Computed values

PBEsol run on V4Si2CN (space group P-3m1, #164) finished: average volume per atom = 10.9 Å^3/atom
r2SCAN run on PbPdBN (space group P4/nmm, #129) finished: average volume per atom = 15.0 Å^3/atom
SCAN run on BaMgPb (space group P4/nmm, #129) finished: average volume per atom = 34.0 Å^3/atom
PBEsol run on Y2Se3 (space group Ia-3) finished: average volume per atom = 28.1 Å^3/atom
PET-MAD-S 1.6 (machine-learned potential) run on ordered Ga0.5Al0.5N (space group Cm, #8), -2.4% biaxial strain in the (001) plane finished: average volume per atom = 10.6 Å^3/atom
MACE-MPA-0 (machine-learned potential) run on NbIrSi (space group Imma, #74) finished: average volume per atom = 14.9 Å^3/atom; vs experimental value: NbIrSi (Pnma): volume = 14.76 Å³/atom (diffraction)
r2SCAN run on YLuAl2O6 (space group P-3m1), -1% uniaxial strain along [1-100] finished: average volume per atom = 11.5 Å^3/atom
HSE06+D3 run on C2H5O3Re (space group P21/c, #14), at 1.5 GPa finished: average volume per atom = 10.2 Å^3/atom; vs experimental value: C2H5O3Re (P21/c) at ambient pressure: volume = 11.16 Å³/atom (150 K, diffraction)
PET-OMat-S (machine-learned potential) run on PdAgSn6 (space group R-3) finished: average volume per atom = 25.7 Å^3/atom
PBEsol run on Li2CaGeSe4 (space group I-42m, #121) finished: average volume per atom = 22.5 Å^3/atom
SevenNet-0 (machine-learned potential) run on BaAl2ZrO6 (space group P4/mmm, #123) finished: average volume per atom = 10.9 Å^3/atom
MACE-MPA-0 (machine-learned potential) run on cassiterite (stannic oxide), -2.25% biaxial strain in the (100) plane finished: average volume per atom = 12.3 Å^3/atom; vs experimental value: unstrained SnO2 (P42/mnm): volume = 11.92 Å³/atom (diffraction)